Computed values

r2SCAN run on SrO2 (space group P3121) finished: energy of formation = -2.02 eV per atom [expt.: SrO2 (I4/mmm): formation enthalpy = -633.4 kJ/mol (298 K)]
r2SCAN+rVV10 run on trigonal CsCr₆Ge₅Te₁₈ (space group P-3m1) finished: energy of formation = -0.31 eV per atom
PBEsol run on Ni3Al2Si (space group P-3m1) finished: energy of formation = -0.63 eV per atom
r2SCAN run on MoIr5Pt3 (space group Imm2) finished: energy of formation = -0.15 eV per atom
r2SCAN run on scheelite-type BaMoO₄ finished: energy of formation = -2.77 eV per atom [expt.: formation enthalpy = -1548 kJ/mol, or -2.674 eV/atom (scheelite, tetragonal, powder, 298.15 K, solution calorimetry)]
r2SCAN run on trigonal Co₂AlSi₂ (space group P-3m1) finished: energy of formation = -0.45 eV per atom
r2SCAN run on Ni2GaBi (space group P4/nmm) finished: energy of formation = -0.11 eV per atom
r2SCAN run on rhombohedral Tl₂Sc₆Sb₃Te₆ (space group R-3) finished: energy of formation = -1.12 eV per atom